Crystal & Symmetry & System & Functional & Remark & Theoretical band gap [eV] & measured \\
\hline
F (fluorine) & #12 & - & r2SCAN+D3(BJ) & doubtful & 3.54 & - \\
Ag$_3$HfNaTe$_4$ & #215 & +0.8% uniaxial strain along [001] & GLLB-SC & - & 2.59 & - \\
CrGaRh & #156 & - & DFT-r2SCAN & - & 0.00 & - \\
LaNd$_2$OSn & #123 & +2% biaxial strain in the (001) plane & DFT-HSE06 & - & 0.00 & - \\
BiO$_6$Pb$_2$Sc & #225 & on the lattice of Ba2ScBiO6 & DFT-HSE06 & - & 3.40 & - \\
Al$_6$CuIr$_3$ & #156 & - & DFT-HSE06 & - & 0.00 & - \\
B$_2$CeTi$_2$ & #139 & - & DFT-r2SCAN & - & 0.00 & - \\
MgS$_2$Zr & #194 & - & QSGW & - & 0.99 & - \\
O$_8$Ta$_3$ & #51 & +1.5% uniaxial strain along [010], other dimensions held & DFT-PBEsol & - & 0.00 & - \\
Ni$_5$Si & #189 & - & SCAN & - & 0.00 & - \\
Hg$_2$MgTe$_6$Zn$_3$ & #25 & - & DFT-PBEsol & - & 0.49 & - \\
C8H8N2Se2 & C2/c & at 3 GPa & DFT (LDA) & - & 0.72 & - \\
HgBr & I4/mmm & on the lattice of HgCl & r2SCAN+D3(BJ) & - & 1.72 & - \\
PbHfO$_3$ (lead hafnate) & #148 & - & DFT-HSE06 & doubtful: it relaxed to a cell whose proportions differ from the given one's by over 8% & 4.09 & PbHfO3 (perovskite, Pbam): band gap = 3.4 eV (optical measurement) \\
Co$_3$Fe$_2$Pd$_2$ & #160 & - & DFT-r2SCAN & - & 0.00 & - \\
LiNaRaS$_4$Sn & #82 & - & DFT-PBEsol & - & 2.53 & - \\